First-principles data

Calculations on rock-salt TiN in Fm-3m with GFN1-xTB (tight binding) yield a cell volume per atom of 9.2 Å³/atom. Experimentally, it has a volume of 9.49 Å³/atom (diffraction).
With DFT (PBE), we obtain for cubic BAs in F-43m (-1.2% biaxial strain in the (111) plane) a cell volume per atom of 13.7 Å³/atom. Measurements on unstrained BAs (F-43m) find a volume of 13.63 Å³/atom (diffraction).
Calculations on ordered Ga₀.₅Al₀.₅N in P3m1 with revPBE yield a cell volume per atom of 11.6 Å³/atom.
Calculations on CaCd₂P₂ in C2/m with DFT (PBEsol) yield a cell volume per atom of 21.7 Å³/atom. As measured, CaCd2P2 (P-3m1) has a volume of 22.28 Å³/atom (diffraction).
Calculations on tetragonal PdO in P4₂/mmc with DFT (PBE) yield a cell volume per atom of 13.0 Å³/atom. Measurements on PdO (P42/mmc) find a volume of 12.23 Å³/atom (diffraction).
With DFT (PBEsol), we obtain for CdCN2 in R-3m a cell volume per atom of 13.1 Å³/atom. In experiments on it, the volume is 13.10 Å³/atom (diffraction).
With PET-OMat-S (machine-learned potential), we obtain for fluorite-type PtGa₂ (P = 6 GPa) a cell volume per atom of 17.2 Å³/atom. In experiments on PtGa2 (Fm-3m) at ambient pressure, the volume is 17.21 Å³/atom (diffraction).
With DFT (PBEsol), we obtain for InAl₂P₂As in P3m1 a cell volume per atom of 22.8 Å³/atom.
Calculations on TaWSi₄ in P4/mmm with PET-MAD-S 1.6 (machine-learned potential) yield a cell volume per atom of 13.8 Å³/atom.
With EAM (force field), we obtain for fcc Cu (+0.8% (001) biaxial strain) a cell volume per atom of 12.1 Å³/atom. In experiments on unstrained Cu (Fm-3m), the volume is 11.81 Å³/atom (diffraction).
With DFT (PBEsol), we obtain for rock-salt ZrC a cell volume per atom of 12.7 Å³/atom. As measured, it has a volume of 12.98 Å³/atom (298 K, diffraction).
With DFT (PBEsol), we obtain for fluorite-type SrCl2 in Fm-3m a cell volume per atom of 27.5 Å³/atom. In experiments on it, the volume is 28.23 Å³/atom (diffraction).
Calculations on hexagonal Li₃P in P6₃/mmc with PBE+D3 yield a cell volume per atom of 14.2 Å³/atom. Experiment gives it a volume of 14.63 Å³/atom (167 K, diffraction).
Calculations on InMgBi in P4/nmm with MS2 yield a cell volume per atom of 27.7 Å³/atom.
With PET-OMAD-S (machine-learned potential), we obtain for PtCu3 in Pm-3m (at 4.5 GPa) a cell volume per atom of 12.0 Å³/atom.
Calculations on Ta₃Mo in Fm3̄m with DFT (PBEsol) yield a cell volume per atom of 17.0 Å³/atom.
Calculations on SrGaSnH in P3m1 (uniaxial strain ε = +3% along [0001]) with DFT (PBEsol) yield a cell volume per atom of 21.7 Å³/atom. As measured, unstrained SrGaSnH (P3m1) has a volume of 22.59 Å³/atom (diffraction).
With SevenNet-l3i5 (machine-learned potential), we obtain for BP in P6₃/mmc (remark: doubtful: it relaxed to a cell whose proportions differ from the given one's by over 8%) a cell volume per atom of 10.4 Å³/atom. As measured, BP (F-43m) has a volume of 11.77 Å³/atom (diffraction).
With PW91, we obtain for β-LiAl in Fd3̄m (uniaxial strain ε = -1.5% along [111]) a cell volume per atom of 15.9 Å³/atom.
With r2SCAN meta-GGA, we obtain for K2PtBr4 in P4/mmm (-2% biaxial strain in the (001) plane) a cell volume per atom of 33.0 Å³/atom.
Calculations on AlBN₂ in R3m with PET-MAD-S 1.6 (machine-learned potential) yield a cell volume per atom of 8.2 Å³/atom.
With DFT (PBE), we obtain for Ir₂P in Fm3̄m a cell volume per atom of 14.6 Å³/atom. In the lab, it shows a volume of 14.19 Å³/atom (diffraction).
Calculations on LaGeSi in P6₃/mmc with DFT (PBEsol) yield a cell volume per atom of 22.1 Å³/atom.
With DFT (PBEsol), we obtain for GaAl₂PAs₂ in P3m1 a cell volume per atom of 22.0 Å³/atom.
With r2SCAN meta-GGA, we obtain for fluorite-type PtSn₂ in Fm3̄m a cell volume per atom of 22.7 Å³/atom. Experimentally, PtSn2 (Fm-3m) has a volume of 22.19 Å³/atom (diffraction).
With PET-OMat-S+D3(BJ) (machine-learned potential), we obtain for HfSiC₂ in P4̄m2 (uniaxial strain ε = -3% along [100]) a cell volume per atom of 12.7 Å³/atom.
Calculations on InGaAlP3 in P3m1 with PET-OMAD-S (machine-learned potential) yield a cell volume per atom of 21.9 Å³/atom.
With PET-OMAD-S (machine-learned potential), we obtain for NaCl-type SrO (P = 12 GPa) a cell volume per atom of 15.1 Å³/atom. As measured, SrO (Fm-3m) at ambient pressure has a volume of 17.01 Å³/atom (diffraction).
Calculations on PdCuSn2 in P-3m1 with MACE-MPA-0 (machine-learned potential) yield a cell volume per atom of 20.1 Å³/atom.
Calculations on MgZnO2 in P-4m2 (-1.6% biaxial strain in the (100) plane) with rigid-ion Morse (force field) yield a cell volume per atom of 11.7 Å³/atom.
With revTPSS, we obtain for sphalerite-type CdTe (uniaxial strain ε = -3% along [111]) a cell volume per atom of 34.8 Å³/atom. As measured, unstrained CdTe (F-43m) has a volume of 34.01 Å³/atom (diffraction).
Calculations on omega-phase Ti with DFT-LDA yield a cell volume per atom of 15.8 Å³/atom. As measured, Ti (P63/mmc) has a volume of 17.66 Å³/atom (diffraction).